Sr2ScAsO6 (space group R-3); PBEsol; low-frequency dielectric constant 24.5
cubic perovskite CsCaCl3 (space group Pm-3m); r2SCAN; electronic part of the relative permittivity (ε_el) 2.63; lowest Γ-point optical vibrational wavenumber 51 cm^-1; highest optical phonon frequency for q → 0 including the nonanalytic term 315 cm^-1; average polar-mode frequency ⟨ω⟩ 62 cm^-1
Bi2IBr (space group C2/m, no. 12); r²SCAN+D4; conduction-band density of states effective mass 0.56 mₑ; minimum energy separation to the next conduction band for states near the CBM 0.20 eV; minimum directional electron effective mass 0.13 mₑ; heaviest principal electron mass 4.71 mₑ; energy separation to the next conduction band at the CBM 0.41 eV; hole density-of-states effective mass 1.00 mₑ
BeCdSi2O6 (space group C222, no. 21); HSE06; calculated E_g 5.17 eV
Na2SiS3 (space group Cmc2_1, no. 36); r2SCAN; net spin moment 0.00 μB/atom
rock-salt BaS (space group Fm-3m); r2SCAN; conduction-band density of states effective mass 1.09 mₑ; minimum directional electron effective mass 0.45 mₑ; heaviest principal electron mass 0.45 mₑ; energy separation to the next conduction band at the CBM 3.97 eV; hole density-of-states effective mass 3.04 mₑ; smallest principal effective mass of holes 0.91 mₑ
AlB5P6O24 (space group P-4, no. 81); r2SCAN; electronic part of the relative permittivity (ε_el) 2.16
CdBaO2 (space group Pnma, no. 62); r2SCAN; electronic part of the relative permittivity (ε_el) 4.65; lowest Γ-point optical vibrational wavenumber 51 cm^-1; highest optical phonon frequency for q → 0 including the nonanalytic term 484 cm^-1
PbMgNa2 (space group P6_3/mmc, no. 194); r²SCAN with spin-orbit coupling; E_g (r2SCAN+SOC) 0.00 eV
TlSbI4 (space group P21); HSE06+D3; calculated E_g 2.20 eV
HgIn (space group R-3m); anisotropic Eliashberg theory in r²SCAN; superconducting transition temperature from anisotropic Eliashberg theory with the r2SCAN functional 4.3 K; vs measured: superconducting temperature = 3.81 K
LaIr2Ge2 (space group I4/mmm); phonons alone in PBEsol, at 300 K; electron mean free path at room temperature 9.8 nm
ZrSnB2O6 (space group R-3, no. 148); r²SCAN+rVV10; calculated density 4.53 g/cm³; formation energy ΔE_cp relative to the most competing phases 100 meV/atom; atomization energy per atom 6.57 eV/atom
SnIBr (space group Pnma); optB86b-vdW; calculated density 5.36 g/cm³; formation energy ΔE_cp relative to the most competing phases -5 meV/atom
Ag2InGaS4 (space group I-4); r2SCAN; calculated density 4.76 g/cm³; formation energy ΔE_cp relative to the most competing phases 0 meV/atom; atomization energy per atom 3.45 eV/atom
SrHgO2 (space group R-3m); HSE06; electronic part of the relative permittivity (ε_el) 3.30; lowest Γ-point optical vibrational wavenumber 94 cm^-1; highest optical phonon frequency for q → 0 including the nonanalytic term 732 cm^-1
KVBr6 (space group Pa-3); r²SCAN, of the electrons alone, at long wavelengths; birefringence magnitude 0.000; n 3.115
CaAu2Ge2 (space group I4/mmm); r2SCAN; energy width of the hyperbolic regime 0.00 eV; chroma C* 9; L* 73; colour coordinate a* -1; b* value -9; smallest principal value of ħω_p 5.24 eV
Rb2Be2Si2O7 (space group Pnn2); r2SCAN; highest piezoelectric coupling k² for thickness-shear vibration 0.1 %
TiAs2O7 (titanium pyroarsenate) (space group C2, no. 5), start: HSE06; G0W0@HSE06; minimum direct G0W0 band gap (HSE06 starting point) 6.04 eV; E_g^dir − E_g (HSE06+G0W0) 0.21 eV
KNaAl2Si6O16 (space group P1); a learned potential, harmonic, on a structure that the potential relaxed and DFT didn't; lowest zone-center optical phonon frequency (MLIP, imaginary shown as negative) 56 cm^-1; maximum phonon frequency at Γ from a machine-learned interatomic potential (no NAC) 1187 cm^-1; lowest phonon frequency at cell-doubling wavevectors from a machine-learning potential (negative if imaginary) 33 cm^-1; largest imaginary phonon frequency from a machine-learning potential (given as negative, 0 if none) 0 cm^-1; highest phonon wavenumber calculated with a machine-learning force field 1246 cm^-1; first moment of the normalised phonon DOS from a machine-learned potential 517 cm^-1
LaB2 (space group P6/mmm, no. 191); PBEsol; formation energy per atom -0.27 eV/atom
SnZnLa2O6 (space group P2_1/c, no. 14); r2SCAN; net spin moment 0.00 μB/atom
Cd2CuI5 (space group P2_1/m, no. 11); HSE06; calculated E_g 2.54 eV
NaICl4 (sodium tetrachloroiodate) (space group P4/mbm, no. 127); r2SCAN; calculated density 2.79 g/cm³; formation energy ΔE_cp relative to the most competing phases 32 meV/atom; atomization energy per atom 2.11 eV/atom
Bi2HgPt (space group P4/mmm, no. 123); r²SCAN+rVV10; net spin moment 0.00 μB/atom
BiSbI2 (space group C2/m, no. 12); r²SCAN+rVV10; electron band mass 0.26 mₑ
PbFCl-type barium bromide fluoride; r2SCAN; average volume per atom 25.5 Å³ per atom; vs measured: volume = 25.20 Å³/atom (diffraction)
Zn2Cr3C (space group P4_132, no. 213), spin polarisation off; r2SCAN; calculated density 7.58 g/cm³; atomization energy per atom 3.36 eV/atom; density of states at the Fermi level 0.525 per eV per atom
CaGeTe2 (space group Fd-3m, no. 227); r²SCAN+rVV10; average volume per atom 29.5 Å³ per atom
Ti2CdHgO6 (space group Pmn2_1, no. 31); r²SCAN with independent particles and HSE06's gap, at long wavelengths; IPA birefringence Δn(0) in the static limit 0.005; static refractive index in the independent-particle approximation 2.44
BiSeI (space group Pnma); r²SCAN+rVV10; wavenumber of the softest optical phonon 18 cm^-1; highest optical phonon frequency for q → 0 including the nonanalytic term 181 cm^-1